{"compound": "Y3AlO6", "space_group": "R3", "system": "-1.2% axial strain in the [11-20] direction", "method": "mBJ", "calculated direct gap Eg,dir [eV]": 6.240}
{"compound": "Cu4ClI3", "space_group": "Cm", "system": "at 0.5 GPa", "method": "HSE06+D3(BJ)", "calculated direct gap Eg,dir [eV]": 2.313}
{"compound": "ordered Ta1.5Nb0.5O5", "space_group": "Pm", "system": "(001)-plane biaxial strain: +1.6%", "method": "PBE0", "calculated direct gap Eg,dir [eV]": 4.953}
{"compound": "trigonal Ge2Bi2Te5", "system": "(0001)-plane biaxial strain: -1.5%", "method": "HSE06@PBE", "calculated direct gap Eg,dir [eV]": 1.044}
{"compound": "B1 lead telluride", "system": "(001)-plane biaxial strain: -2%", "method": "PBE0", "calculated direct gap Eg,dir [eV]": 1.594, "lab value": "unstrained PbTe (rocksalt, Fm-3m): smallest direct gap 0.32 eV (300 K, direct)"}
{"compound": "4H-silicon carbide", "system": "under biaxial strain of -2.4% in the (0001) plane, other dimensions fixed", "method": "revPBE", "calculated direct gap Eg,dir [eV]": 3.258, "lab value": "unstrained SiC (3C, F-43m): smallest direct gap 5.8 eV (X5v-X1c critical point transition, assigned with band calculation, reflectivity)"}
{"compound": "ordered Sc0.75Ga0.25N", "space_group": "Pmmm", "method": "DFT-HSE06", "calculated direct gap Eg,dir [eV]": 1.564}
{"compound": "Au2PbGeSe4", "space_group": "I-4", "method": "DFT-PBE", "calculated direct gap Eg,dir [eV]": 0.656}
{"compound": "AgBr (silver bromide)", "space_group": "Fm-3m", "system": "same cell size and shape as AgCl", "method": "HSE06@PBE", "calculated direct gap Eg,dir [eV]": 4.118, "lab value": "unstrained AgBr (phase not stated): smallest direct gap 4.44 eV (4.2 K, exciton peak plus binding energy, optical absorption)"}
{"compound": "willemite-II silicon nitride", "space_group": "I-43d", "method": "DFT-PBE", "calculated direct gap Eg,dir [eV]": 4.294, "lab value": "Si3N4 (cubic spinel, Fd-3m): band gap 4.8 eV (powder, soft X-ray absorption and emission spectroscopy)"}
{"compound": "ordered Ge0.5Sn0.5Se2", "system": "two-dimensional (2D) nanosheet, in-plane strain: +2.4%, biaxial", "method": "DFT-HSE06", "calculated direct gap Eg,dir [eV]": 1.163}
{"compound": "Y3BiO4Se2", "space_group": "Amm2", "system": "under biaxial strain of +1% in the (010) plane, other dimensions fixed", "method": "PBE0@PBE", "calculated direct gap Eg,dir [eV]": 3.669}